First-principles data

HSE06 run on MgLa2 (I4/mmm) finished: density of states within about 0.2 eV of the Fermi level = 0.984 states/eV per atom, mean Fermi velocity = 3.394 10⁵ m/s
HSE06 run on Zn3Si (P63/mmc) finished: lowest optical phonon at the zone centre (negative if imaginary) = -48.57 cm⁻¹
PET-OMAD-S (machine-learned potential) run on Nb5TaSn2 (P-4m2) finished: bulk modulus = 158 GPa
vdW-DF-cx run on TeO2 (Fdd2) finished: volume = 15.2 Å³/atom; vs lab value: TeO2 (P41212): volume = 14.66 Å³/atom (diffraction)
r2SCAN+D4 run on AuSb (Cmcm) finished: volume = 24.3 Å³/atom
r2SCAN run on TaVB4 (P6/mmm), 2 + 2 superlattice finished: density = 9.018 g/cm³, mean distance to the nearest neighbour = 1.958 Å, lattice constant a = 3.043 Å, lattice constant c = 12.64 Å, mean distance from Ta to its 12 nearest neighbours = 2.423 Å, mean distance from V to its 12 nearest neighbours = 2.303 Å
PBEsol run on VSiC2 (Pmn21) finished: density of states within about 0.2 eV of the Fermi level = 0.665 states/eV per atom, shear modulus (Hill average) = 75.05 GPa, Young's modulus (Hill average) = 201.3 GPa, Poisson's ratio (Hill average) = 0.341, longitudinal speed of sound in a polycrystal = 8.867 km/s, transverse speed of sound in a polycrystal = 4.353 km/s
rev-vdW-DF2 run on CsAuHgTe2 (Cmme) finished: energy of formation = -0.48 eV/atom